Simulation summary

- rhombohedral ordered In<sub>2</sub>S<sub>1.5</sub>Se<sub>1.5</sub> (space group R32, rhombohedral): PET-MAD-S 1.6 (machine-learned potential) G<sub>VRH</sub> 21.64 GPa, E<sub>Hill</sub> 59.03 GPa, elastic constant C<sub>11</sub> 112.6 GPa, elastic constant C<sub>12</sub> 66.04 GPa, elastic constant C<sub>13</sub> 48.30 GPa, elastic constant C<sub>33</sub> 103.8 GPa
- rhombohedral ordered GaP<sub>0.25</sub>As<sub>0.5</sub>Sb<sub>0.25</sub> (space group R3m, rhombohedral): PET-OMAD-S (machine-learned potential) G<sub>VRH</sub> 35.22 GPa, E<sub>Hill</sub> 88.82 GPa, elastic constant C<sub>11</sub> 112.8 GPa, elastic constant C<sub>12</sub> 36.89 GPa, elastic constant C<sub>13</sub> 32.57 GPa, elastic constant C<sub>33</sub> 128.1 GPa
- CdSc2O4 (space group Fd-3m), on the lattice of CdIn2O4: SevenNet-0+D3(BJ) (machine-learned potential) G<sub>VRH</sub> 52.41 GPa, E<sub>Hill</sub> 134.3 GPa, elastic constant C<sub>11</sub> 153.3 GPa, elastic constant C<sub>12</sub> 76.58 GPa, elastic constant C<sub>44</sub> 64.60 GPa, polycrystalline Poisson's ratio ν (Hill average) 0.281
- hexagonal AlN (space group P-6m2, hexagonal): r²SCAN+rVV10 G<sub>VRH</sub> 54.28 GPa, E<sub>Hill</sub> 139.5 GPa, elastic constant C<sub>11</sub> 439.4 GPa, elastic constant C<sub>13</sub> 32.03 GPa, elastic constant C<sub>33</sub> 36.55 GPa [observed: AlN (P63mc): shear modulus = 130 GPa (polycrystal, ultrasonic); AlN (phase not stated): Young's modulus = 320 GPa (ceramic, density 3.0 g/cm3)]